Simulation summary

crystal  space group  case  measured  method  remark  result
PtPdSi$_2$  Pmn2$_1$, #31  (1 0 0) surface, 3.5 Å film  -  PBEsol  -  WF 4.91 eV
WC-type zirconium monosulfide  P-6m2, #187  -  ZrS (P4/nmm): volume 19.88 Å³/atom (diffraction)  PET-MAD-S 1.6 (machine-learned potential)  -  volume 18.1 Å³/atom
Al2CTe  R3m  (11-20) surface, 5.4 Å film  -  HSE06  doubtful: the step to a band edge, which was taken from another method's bands, may not hold here  conduction band minimum below the vacuum level 3.98 eV
Hg4CdSeTe4  R3m  (11-20) surface, 4.6 Å film  -  PBEsol  -  surface energy γ 0.15 J m⁻²
CoNiSi$_4$  P4/mmm, #123  neutral interstitial H (H$_{\mathrm{i}}$), 24-atom cell, from the pure elements  -  RPBE  doubtful: it includes the strain energy of another functional's geometry  defect formation energy 1.35 eV
Sn$_3$PbI$_8$  P-3m1, #164  -  -  PBE+D3(BJ)  -  C33 19.06 GPa; C44 6.99 GPa; frequency of the highest optical mode at Γ in the computed cell 134.8 cm⁻¹; ΔE$_{mix}$ vs. P-3m1 PbI$_2$ and P-3m1 SnI$_2$ 0.299 meV per atom; ν (Hill average) 0.279
TaNb$_2$N$_3$  -  thin (10-10)-oriented layer, about 7 Å thick ({11-20} on the underlying hexagonal axes), with C for the outermost N  -  PBE  -  mean nearest-neighbour (NN) spacing 2.153 Å; separation of the outermost nuclei along the surface normal 5.821 Å; first-neighbor distance from a substitutional site to the film's host atoms 2.052 Å
LiSbTe$_2$  P-3m1, #164  neutral interstitial Sb (Sb$_{\mathrm{i}}$), 36-atom cell, from the pure elements  -  rev-vdW-DF2  doubtful  defect formation energy 2.17 eV
ordered Ge$_{0.5}$Si$_{2.5}$N$_4$  I-4, #82  neutral N-site vacancy (V$_{\mathrm{N}}$) (next to 3 Si), 28-atom cell  -  r2SCAN  -  net spin magnetisation per cell 1 μ_B; highest spin moment of any atom 0.217 μ_B
α-SnS  Pnma  -  a = 11.19, b = 3.98, c = 4.33 Å (295 K, synchrotron powder XRD, on the paper's own axes), density 5.08 g/cm³ (288 to 298 K)  PBE  -  lattice parameter a 11.41 Å; cell length b 4.015 Å; length of lattice vector c 4.443 Å; density ρ 4.918 g/cm³; mean nearest-neighbour (NN) spacing 2.654 Å; closest atom–atom distance 2.654 Å
HfZrNbN$_3$  Imm2, #44  (0 1 0) surface, 4.5 Å film  -  PBEsol  -  WF 2.85 eV
beta-gallium oxide  -  (1 0 0) surface, 17.9 Å film  -  r2SCAN+rVV10  -  VBM depth below vacuum 7.40 eV
Mn2ZnAl  P4/mmm  (110) surface, 3.8 Å film  -  PBE  -  calculated VBM–CBM gap 0.00 eV
ordered Si$_{0.5}$Ge$_{0.5}$  Iba2, #45  (1 0 0) surface, 10.2 Å film, hydrogen-capped  -  PBEsol  -  conduction band minimum below the vacuum level 4.00 eV
PbSiC$_2$  R3m, #160  (11-20) surface, 6.8 Å film  -  HSE06@PBE  doubtful: the step to a band edge, which was taken from another method's bands, may not hold here  VBM depth below vacuum 4.02 eV
ordered Mo$_{0.5}$W$_{0.5}$Se$_2$  C2/m, #12  two-dimensional structure, 2 layers  Mo0.5W0.5Se2 (monolayer, P63/mmc): optical gap 1.57 eV (monolayer, 300 K, photoluminescence)  rev-vdW-DF2  -  calculated VBM–CBM gap 1.15 eV
Si$_3$As$_3$N  P6$_3$/m, #176  -  -  r2SCAN  -  hole effective mass (harmonic mean over directions) 0.351 m_0
Mg$_2$AsCl  P3m1, #156  S-on-As substitution (S$_{\mathrm{As}}$), under -1.2% of biaxial strain in the (0001) plane (on the ordered crystal's own axes), 1 in 9  -  PET-MAD-S 1.6 (machine-learned potential)  -  substitution energy -1.20 eV
ordered WGe$_{0.5}$Si$_{1.5}$  Amm2, #38  (0 1 0) surface, 9.2 Å film  -  rSCAN  -  WF 4.46 eV
SnGeSeTe  R3m  (11-20) surface, 6.3 Å film  -  PBE  -  VBM depth below vacuum 4.47 eV
CsAlO2  Fd-3m  Ge substituting for Al, 1 in 8  -  LDA  -  substitution energy 6.05 eV
Ni$_2$In$_3$  P-3m1, #164  (10-10) surface, 11.3 Å film  -  PBEsol  -  mean nearest-neighbour (NN) spacing 2.574 Å; film thickness (nucleus to nucleus) 10.18 Å; closest atom–atom distance 2.471 Å
ordered TiGe$_{0.5}$Si$_{1.5}$  P2, #3  Nb-on-Ti substitution (Nb$_{\mathrm{Ti}}$) (next to 2 Ge and 8 Si), 25% Nb  -  PBEsol  -  N(E) within ~0.4 eV of E$_F$ 0.291 states/eV per atom
PdGa$_2$Al$_2$Ge  R3m, #160  -  -  MACE-MPA-0 (machine-learned potential)  -  volume 18.7 Å³/atom